Task: estimate the MS-PBEl result for BaCuCrTe$_{3}$ (space group P2$_{1}$/m, monoclinic) (remark: doubtful: it includes the strain energy of another functional's geometry).
Answer: formation energy -0.78 eV/atom

Q: What does r2SCAN give for Ta2NbAl2 (space group P4/mbm)?
A: The formation energy is -0.27 eV/atom.

Q: What does LDA give for In$_{2}$Ga$_{2}$AsSb$_{3}$ (space group P3m1, trigonal) (remark: doubtful: it includes the strain energy of another functional's geometry)?
A: The formation energy is -0.06 eV/atom.

Q: What does PBEsol give for MoGeSi (space group P4/nmm)?
A: The formation energy is -0.41 eV/atom.

Task: estimate the vdW-DF2 result for YScGe$_{4}$ (space group P2/c, monoclinic) (remark: doubtful: it includes the strain energy of another functional's geometry).
Answer: formation energy -0.21 eV/atom

Q: What does MACE-MPA-0 (machine-learned potential) give for Ba3Pt7Ga2 (space group C2/m)?
A: The formation energy is -0.78 eV/atom.

Task: estimate the HSE06 result for Pt$_{8}$PdCu$_{2}$ (space group C2/m, monoclinic) (remark: doubtful: it includes the strain energy of another functional's geometry).
Answer: formation energy -0.11 eV/atom

Q: What does PET-OMat-S (machine-learned potential) give for AIS (space group Pmn2$_{1}$, orthorhombic)?
A: The formation energy is -0.38 eV/atom.

Q: What does LDA give for In3Ga2PSb4 (space group Imm2) (remark: doubtful: it includes the strain energy of another functional's geometry)?
A: The formation energy is -0.08 eV/atom.

Task: estimate the HSE06 result for HgZn$_{2}$S$_{3}$ (space group Cmc2$_{1}$, orthorhombic).
Answer: formation energy -0.71 eV/atom

Task: estimate the r2SCAN result for Pt$_{6}$AgAu$_{3}$Cu$_{4}$ (space group P1, triclinic).
Answer: formation energy -0.04 eV/atom

Q: What does vdW-DF-C09 give for V$_{3}$CrSe$_{8}$ (space group R$\bar{3}$m, rhombohedral) (remark: doubtful: it includes the strain energy of another functional's geometry)?
A: The formation energy is -0.62 eV/atom.

Task: estimate the HSE06 result for Li$_{4}$Ti$_{4}$Pt$_{4}$Al$_{3}$Ga (space group I4mm, tetragonal) (remark: doubtful: it includes the strain energy of another functional's geometry).
Answer: formation energy -0.61 eV/atom

Q: What does PET-OMat-S (machine-learned potential) give for Mg$_{5}$Au$_{3}$ (space group I4/mcm, tetragonal)?
A: The formation energy is -0.53 eV/atom.

Q: What does HSE06 give for NbMnIrAl (space group F$\bar{4}$3m, cubic) (remark: doubtful: it includes the strain energy of another functional's geometry)?
A: The formation energy is -0.41 eV/atom.

Q: What does HSE06 give for W2Si (space group Fddd) (remark: doubtful: it includes the strain energy of another functional's geometry)?
A: The formation energy is -0.15 eV/atom.

Task: estimate the N12 result for alpha-PbCl2-type manganese difluoride (remark: not the ground state; doubtful: it includes the strain energy of another functional's geometry).
Answer: formation energy -2.16 eV/atom
Measurements on MnF2 (P42/mnm) find a formation enthalpy of -190 kcal/mol (298 K).

Task: estimate the rMS-RPBEl result for barium tin oxide (space group R$\bar{3}$, rhombohedral) (remark: doubtful: it includes the strain energy of another functional's geometry).
Answer: formation energy -2.01 eV/atom

Q: What does PBEsol give for Li$_{2}$MnBr$_{2}$Cl$_{2}$ (space group Pmm2, orthorhombic)?
A: The formation energy is -1.42 eV/atom.

Task: estimate the r2SCAN+D3(BJ) result for Hf2Ta2CN3 (space group P-3m1).
Answer: formation energy -1.46 eV/atom

Task: estimate the BEEF-vdW result for NbV$_{3}$Mo$_{2}$Al$_{2}$ (space group C2, monoclinic).
Answer: formation energy -0.19 eV/atom

Task: estimate the LDA result for Ta$_{5}$Se$_{2}$ (space group I4/mmm, tetragonal) (remark: doubtful: it includes the strain energy of another functional's geometry).
Answer: formation energy -0.37 eV/atom

Task: estimate the PET-OMat-S (machine-learned potential) result for Y$_{4}$HfC$_{4}$N (space group I4/m, tetragonal).
Answer: formation energy -0.54 eV/atom

Task: estimate the HSE06 result for TaMo2CN2 (space group P-6m2) (remark: doubtful: it includes the strain energy of another functional's geometry).
Answer: formation energy -0.63 eV/atom

Q: What does HSE06 give for monoclinic LuY₂La₂P₅ (space group C2/m) (remark: doubtful: it includes the strain energy of another functional's geometry)?
A: The formation energy is -1.77 eV/atom.

Q: What does PET-OMat-S (machine-learned potential) give for Ag$_{5}$Cu$_{2}$ (space group R$\bar{3}$m, rhombohedral)?
A: The formation energy is 0.07 eV/atom.

Task: estimate the MACE-MPA-0+D3(BJ) (machine-learned potential) result for InAl$_{2}$GaP$_{3}$Sb (space group Pm, monoclinic).
Answer: formation energy -0.28 eV/atom

Q: What does MS2 give for lead(IV) sulfide (space group Pa$\bar{3}$, cubic) (remark: doubtful: it includes the strain energy of another functional's geometry)?
A: The formation energy is -0.29 eV/atom.

Task: estimate the SevenNet-0 (machine-learned potential) result for Cu$_{11}$Al (space group P$\bar{6}$2m, hexagonal).
Answer: formation energy -0.06 eV/atom

Task: estimate the PET-OMat-S (machine-learned potential) result for Ni3Fe (space group P4/nmm).
Answer: formation energy -0.01 eV/atom

Task: estimate the PET-MAD-S 1.6 (machine-learned potential) result for hexagonal ditantalum nitride (space group P$\bar{3}$1m, trigonal).
Answer: formation energy -1.05 eV/atom
As measured, Ta2N (P-31m) has a formation enthalpy of -270.7 kJ/mol, or -0.9352 eV/atom (298.15 K, combustion bomb calorimetry).

Task: estimate the HSE06 result for FeZn$_{2}$Al$_{4}$Ga$_{2}$ (space group Amm2, orthorhombic) (remark: doubtful: it includes the strain energy of another functional's geometry).
Answer: formation energy 0.09 eV/atom